DFT results

[r²SCAN] Sn4Cu4Hf3 in P-43m, #215: V/N = 21 Å^3/atom
[HSE06] Cr2Si9C9P4 in R3m: computed direct band gap = 1.06 eV
[r²SCAN] ScLiTe2 in P3m1, #156: density = 4.46 g cm⁻³, energy relative to the most stable decomposition products = 37 meV/atom, E_coh per atom = 3.89 eV/atom
[r2SCAN+rVV10] InGaTeO6 in P42nm: G = 91 GPa, elastic modulus = 238 GPa
[r²SCAN] Hf10C6As5 in P-6m2, #187: energy relative to the most stable decomposition products = 71 meV/atom, total density of states (TDOS) at E_F = 0.43 per eV per atom
[r2SCAN+U] Fe3Sb2O10 in P42/mnm: heat of formation = -1.6 eV/atom
[HSE06] ordered In0.5Al0.5P in Pmc2_1, #26: computed direct band gap = 2.44 eV, computed band gap in the presence of spin-orbit coupling = 2.18 eV [measured: In0.5Al0.5P (alloy, F-43m): smallest direct gap 2.69 eV (film, 5 K); In0.5Al0.5P (zincblende random alloy, F-43m): smallest direct gap 2.6 eV (film, low-temperature optical absorption)]
[RPBE] (100) Co4MgLa surface in F-43m, #216: ΔE_ads of undissociated N2 at the RPBE level = -0.80 eV
[r²SCAN] Re3Nb2Ta in Cmmm, #65: G = 148 GPa, elastic modulus = 378 GPa
[r²SCAN] (0001) Al2Zr4SrC3 surface in P-3m1, #164: work function = 2.9 eV
[r²SCAN] CeLaO2 in P-6m2, #187: maximum local magnetic moment = 1.06 μB, spontaneous magnetization = 0.33 T, abs(P(E_F)) = 13 %, energy by which FM order is favored over the best competing order = 14 meV per magnetic atom
[r2SCAN+rVV10] Ga5Ni3LiNa in P4/nmm, #129: computed energy gap = 0.0 eV
[HSE06] PbGe4O10 in Pnnm, #58: computed energy gap = 2.4 eV
[r²SCAN] (-1012) V4TiMgO9 surface in P-3, #147 (remark: on (−1012), next to O and V): E_a(H2(g) dissociative adsorption, r2SCAN) = 0.36 eV, r2SCAN activation energy for dissociation of adsorbed H2 = 0.64 eV, r2SCAN TS energy for H2 dissociation relative to the gas-phase molecule and clean surface = 0.36 eV, energy of dissociatively adsorbed H2 with adjacent fragments, using the r²SCAN functional = 0.10 eV
[the study of adsorption in HSE06+D4 (starting from r2SCAN's structures)] (01-111) Ga2Zn5Cu4Ni2 surface in R-3m, #166: ΔE_ads of H (HSE06-D4) = -0.60 eV, HSE06-D4 adsorption energy of CO = -1.67 eV, HSE06-D4 adsorption energy of H relative to that of CO = 1.06 eV
[HSE06] In2CuPS2 in I-4m2, #119: computed energy gap = 1.0 eV